HSEsol run on tetragonal TlSe (I4/mcm) finished: theoretical bandgap energy = 0.49 eV [observed: band gap = 0.74 eV (298 K)]
r²SCAN+U with independent particles and G0W0's gap, at long wavelengths run on Cr2O3 (R-3c), on the r2SCAN+U structure finished: RI = 2.39, Δn = 0.0369 [observed: refractive index = 2.5 (eskolaite, approximate value)]
r²SCAN+rVV10 run on full-Heusler Pd2MnSn finished: atomic volume = 16.1 A^3/atom [observed: volume = 16.25 Å³/atom (diffraction)]
PBE0 run on inverse spinel NiFe2O4 (Imma) finished: highest zone-center phonon frequency with LO-TO splitting = 718 1/cm